Calculated properties

- α-hafnium metal: rVV10 elastic constant C33 202 GPa, elastic constant C44 53.5 GPa, elastic constant C66 55.8 GPa; vs lab value: C33 196.9 GPa (α, hcp, single crystal, 298 K, adiabatic), C44 55.7 GPa (single crystal, 300 K), C66 57.2 GPa (hcp, single crystal, 73 K, contains 4.1 mass% Zr)
- alpha-AgGaO2 [R-3m]: BEEF-vdW formation energy -1.2 eV/atom
- brucite MDH [P-3m1]: PET-OMATPES (a learned potential that was trained on r2SCAN), at its own relaxed structure and not DFT's formation energy -1.9 eV/atom; vs lab value: formation enthalpy -924.54 kJ/mol (298.15 K)
- zircon-type neodymium orthovanadate: DFT (PBEsol) volume 14 Å³/atom; vs lab value: volume 14.39 Å³/atom (diffraction)